SnHfO₄ [I4₁/a, no. 88] was studied in revTPSS, where its conduction-band effective mass equals 0.36 m_e. Mg₂PdZn [P4/mmm, no. 123] was studied in PET-OMat-S (machine-learned potential), where its elastic constant C44 equals 53.39 GPa. LaMn2Ag3 [P6/mmm] was studied in DFT (r2SCAN), where its DOS near E_F (about ±0.2 eV) equals 0.596 states/eV per atom, its near-E_F spin polarization equals -19.29 % and its maximum site-projected spin moment equals 3.974 Bohr magnetons. Within PBEsol+U, rock-salt vanadium(II) oxide [Fm3̄m, no. 225] is found to have a maximum site-projected spin moment of 2.398 Bohr magnetons. An atomically thin sheet of SnPtS₄ was studied in DFT (PBEsol), where its computed band gap E_g equals 1.28 eV. Within HSE06@PBE, beta-H₂CdO₂ (-1.5% uniaxial strain along [0001]) is found to have a computed band gap E_g of 3.19 eV. Experimentally, H2CdO2 (P-3m1) has a band gap of 4.45 eV (nanostructure, 40 nm, optical absorption). C40 tungsten silicide was studied in CHGNet 0.3.0 (machine-learned potential), where its B_0 equals 135 GPa. As measured, WSi2 (I4/mmm) has a bulk modulus of 222 GPa. Within optB88-vdW, Li₂NbBiO₆ [R3, no. 146] (+1.5% biaxial strain in the (0001) plane) is found to have an energy relative to the unstrained structure of 3.693 meV/atom and a mean biaxial stress (tension positive) of 3.177 GPa. ordered GaP₀.₅As₀.₅ [Cm, no. 8] was studied in HSE06@PBE, where its computed E_g^dir equals 1.900 eV. As measured, GaP0.5As0.5 (alloy, F-43m) has a smallest direct gap of 2.04 eV (polycrystal, 1e+17 carriers per cm³, 300 K, electroreflectance). Within GFN1-xTB (tight binding), TaW6 [Fmmm] is found to have a B_0 of 283 GPa. Within DFT (PBEsol), CrTe₂ (chromium ditelluride) [Pa3̄, no. 205] (spins ferromagnetic) is found to have a DOS near E_F (about ±0.4 eV) of 0.559 states/eV per atom, a near-E_F spin polarization of -15.65 % and a maximum site-projected spin moment of 2.378 Bohr magnetons. Within RPBE, PtCoB₂ [I4̄m2, no. 119] (+0.5% biaxial strain in the (001) plane) is found to have a volume of 9.6 Å³ per atom. antifluorite Li2Te [Fm-3m] (-4.5% uniaxial strain along [001]) was studied in GW (G0W0 from PBE), where its computed band gap E_g equals 3.47 eV. Within PBE0@PBE, an atomically thin sheet of InTe (indium(II) telluride) is found to have an electron affinity of 3.22 eV. ordered In₀.₅Al₀.₅Sb [P4̄m2, no. 115] (+1.6% uniaxial strain along [001]) was studied in PBE0, where its computed band gap E_g equals 1.88 eV. Al2Ga2P3As [Pm] (+0.8% uniaxial strain along [100]) was studied in DFT (PBE), where its volume equals 21.9 Å³ per atom. SnS₂ (stannic sulfide) [I4̄2d, no. 122] was studied in PBE+D3(BJ), where its E_form equals -0.42 eV atom⁻¹. When SnS2 (P-3m1) is measured, the formation enthalpy is -153.6 kJ/mol (298 K). In₂AlP₃ [P3m1, no. 156] (on the lattice of In2AlAs3) was studied in GW (G0W0 from PBE), where its computed E_g^dir equals 1.056 eV. Within PET-OMAD-S+D3(BJ) (machine-learned potential), Al4Se3S [P3m1] (-1% biaxial strain in the (0001) plane) is found to have a volume of 22.2 Å³ per atom. rock-salt magnesium monosulfide [Fm3̄m, no. 225] (at 2.5 GPa) was studied in r2SCAN+D3(BJ)-ATM, where its ε_s equals 12.5. As measured, MgS (rock salt, Fm-3m) at ambient pressure has a static permittivity of 11. ordered Sn₀.₁₂₅Ge₀.₈₇₅Se [Cm, no. 8] (+1.6% biaxial strain in the (001) plane) was studied in DFT-LDA, where its volume equals 22.8 Å³ per atom. Within MACE-MPA-0 (machine-learned potential), Ti₄C₃N [Pm3̄m, no. 221] (on the lattice of Hf4C3N) is found to have a Hill-averaged shear modulus G_H of 118.7 GPa, a VRH Young's modulus of 266.1 GPa, an elastic constant C11 of 229.5 GPa, an elastic constant C12 of 60.81 GPa, an elastic constant C44 of 149.3 GPa and a Poisson's ratio (Voigt–Reuss–Hill average) of 0.121. Within DFT (PBE), wurtzite gallium mononitride is found to have a volume of 11.8 Å³ per atom. Measurements on it find a volume of 11.52 Å³/atom (diffraction). Within DFT-LDA, GeSiN₂O [P2₁, no. 4] (-2% biaxial strain in the (100) plane) is found to have a volume of 12.3 Å³ per atom. AgIn [R-3m] was studied in DFT (PBEsol), where its DOS near E_F (about ±0.2 eV) equals 0.377 states/eV per atom. Within DFT (PBEsol), InBSb₂ [P3m1, no. 156] (+1.6% biaxial strain in the (11-20) plane) is found to have a strain perpendicular to the (112̄0) plane of -1.687 %. Within MACE-MPA-0 (machine-learned potential), Ge₂Sb₂SeTe₄ [Cm, no. 8] (+1.6% biaxial strain in the (001) plane) is found to have a volume of 32.0 Å³ per atom. ordered Ga₀.₂₅Al₀.₇₅N [Pm, no. 6] (+2% biaxial strain in the (010) plane, other dimensions held) was studied in DFT (r2SCAN), where its direction-averaged hole mass m_h (harmonic mean) equals 0.701 m_e, its energy relative to the unstrained structure equals 12.81 meV/atom and its mean biaxial stress (tension positive) equals 9.287 GPa. Within DFT (PBE), GeSn5O6 [Cm] is found to have a conduction-band effective mass of 0.31 m_e. ordered In₀.₁₂₅Ga₀.₆₂₅Al₀.₂₅N [P4̄2m, no. 111] was studied in hybrid DFT (HSE06), where its computed band gap E_g equals 3.06 eV. Within DFT-LDA, Zn2SSe [P3m1] (+1.6% biaxial strain in the (0001) plane, other dimensions held) is found to have a conduction-band effective mass of 0.12 m_e. VW₂NbS₈ [Pmm2, no. 25] was studied in r2SCAN+D3(BJ)-ATM, where its computed band gap E_g equals 0.00 eV.